Computed values

Task: estimate the PBEsol result for C(i)^0 in Ni2CoSb (#123) (32-site supercell).
Answer: D(E) averaged from about 0.4 eV below to about 0.4 eV above EF 0.783 states/eV per atom

Q: What does r2SCAN+SOC give for W(Se)^0 (site 3 of 6) in a sheet of WZrPdSe6 (relative to the pure elements, supercell of 27 atoms) (remark: doubtful: it includes the strain energy of another functional's geometry)?
A: The defect formation enthalpy ΔHf is 2.75 eV.

Q: What does HSE06+D3 give for a 2D sheet of Na2H6PtO6 (#147) (1 monolayer)?
A: The electron affinity (EA) is 1.05 eV.

Q: What does r²SCAN give for cubic perovskite caesium cadmium fluoride?
A: The a-axis lattice constant is 4.487 angstrom.
In the lab, CsCdF3 (Pm-3m) shows a = 4.465 Å (295 K, X-ray diffraction).

Task: estimate the r2SCAN+D3(BJ) result for ZrHf2S4Se2 (#156).
Answer: a-axis lattice constant 3.682 angstrom and unit-cell parameter c 17.95 angstrom

Q: What does r²SCAN give for Si(i)^0 in Cu2Ba3Si4 (#12) (relative to the pure elements, supercell of 27 atoms)?
A: The defect formation enthalpy ΔHf is 1.04 eV.

Q: What does N12-SX give for Te(P) in HfSc2P2 (#127) (1 of 16 replaced)?
A: The D(E) averaged from about 0.4 eV below to about 0.4 eV above EF is 0.514 states/eV per atom.

Q: What does HSEsol give for Nb(i)^0 in ordered NbAs0.125P0.875 (#38) (32-site supercell)?
A: The D(E) averaged from about 0.4 eV below to about 0.4 eV above EF is 0.254 states/eV per atom.

Q: What does rSCAN give for Pb3Mg2S3Se2 (#166)?
A: The me* is 0.31 mₑ.

Task: estimate the PET-OMat-S (machine-learned potential) result for Ag(Ru)^0 in CuAgRuO4 (#74) (relative to the pure elements, supercell of 28 atoms).
Answer: defect formation enthalpy ΔHf 2.34 eV

Task: estimate the MVS result for Ir(Te)^0 in IrLa6Te2 (#157) (27-site supercell).
Answer: D(E) averaged from about 0.4 eV below to about 0.4 eV above EF 1.061 states/eV per atom

Task: estimate the LC-ωPBE result for Bi substituting for Sn in CaSnO3 (R-3) (1 in 8) (remark: doubtful).
Answer: calculated largest spacing between adjacent energy levels near the Fermi level 6.015 eV
In experiments on undoped CaSnO3 (R-3), the band gap is 4.4 eV (powder, optical absorption).